DFT results

Calculations on MoS8WZr2 (Pm) (biaxial ε∥ = +2%, (001) plane) with GFN1-xTB (tight binding) (remark: doubtful: it relaxed to a cell whose proportions differ from the given one's by over 8%) yield a strain energy of 8.227 meV per atom and an average in-plane stress (tensile positive) of 3.306 GPa. With GGA-PBEsol, we obtain for MgTe3 (P-421m) a formation energy from the elements of -0.23 eV/atom. With LDA, we obtain for Ag2BiO6P (R3) (uniaxial [0001] strain of +2.4%) an average volume per atom of 12.1 Å^3/atom. With GGA-PBEsol, we obtain for Ba2ZrTiO6 (Pmm2) (-3% biaxial strain in the (001) plane) an a of 3.979 angstrom, a length of lattice vector b of 7.866 angstrom, a cell parameter along the c axis of 4.309 angstrom, a crystal density of 6.275 g cm⁻³, a mean NN distance of 2.099 angstrom and a shortest bond length from Ti to its first coordination sphere of 1.810 angstrom. Calculations on GaInTe2 (I222) (ε_biax = -4.5% in the (001) plane, all other strains zero) with GGA-PBE yield a calculated band gap of 0.00 eV. Calculations on AlGa2N3 (P3m1) (biaxial ε∥ = +3%, (0001) plane) with GGA-PBEsol yield an a of 3.247 angstrom, a cell parameter along the c axis of 7.626 angstrom, a crystal density of 4.973 g cm⁻³, a mean NN distance of 1.935 angstrom, a shortest bond length from Ga to its first coordination sphere of 1.951 angstrom and a maximum distance from Ga to its first-shell neighbors of 1.978 angstrom. Calculations on BP (P63/mmc) with rev-vdW-DF2 yield a bulk modulus B0 of 73 GPa. Measurements on BP (F-43m) find a bulk modulus of 173 GPa. With PET-OMAD-S (machine-learned potential), we obtain for GeO7SiY2 (C2/m) (-3% strain along the [100] axis, no transverse cell relaxation) a strain energy of 8.543 meV per atom and a uniaxial normal stress (compression negative) of -6.881 GPa. With GGA-PBEsol, we obtain for PtSiTi (Pnma) a crystal density of 10.34 g cm⁻³, a mean NN distance of 2.461 angstrom, an a of 6.298 angstrom, a length of lattice vector b of 3.777 angstrom, a cell parameter along the c axis of 7.323 angstrom and an average distance from the Pt site to its 4 nearest neighbors of 2.429 angstrom. In the lab, PtSiTi (Pnma) shows a = 6.335, b = 3.801, c = 7.336 Å (powder XRD, on the paper's own axes). Calculations on CsI5PbSn (Fmmm) (uniaxial [010] strain of +1%) with revPBE+D3(BJ) yield a strain energy of 0.435 meV per atom and a uniaxial normal stress (compression negative) of 0.333 GPa. With GGA-PBEsol, we obtain for GaInO6Sc2 (Cm) an average volume per atom of 12.6 Å^3/atom. Calculations on BaCaO6Sn2 (P4/mmm) with GGA-PBE yield a conduction-band effective mass of 0.17 m₀. With PBE+D3, we obtain for GaInSSe (P-6m2) a formation energy from the elements of -0.59 eV/atom. With LDA, we obtain for MoS2Se2Ti (Pm) (same cell size and shape as WMoS2Se2) a near-Fermi-level density of states (DOS, window half-width ≈ 0.2 eV) of 0.659 states/eV per atom. With PBE+D4, we obtain for AlAs4GaIn2 (Pmm2) (biaxial ε∥ = -1.6%, (100) plane) a conduction-band effective mass of 0.03 m₀. Calculations on a 2D slab of Se2Ti (ε_biax = -3% in plane) with GGA-PBEsol yield a wavenumber of the lowest-lying optical phonon at the Brillouin zone centre (negative if imaginary) of 136.3 cm⁻¹.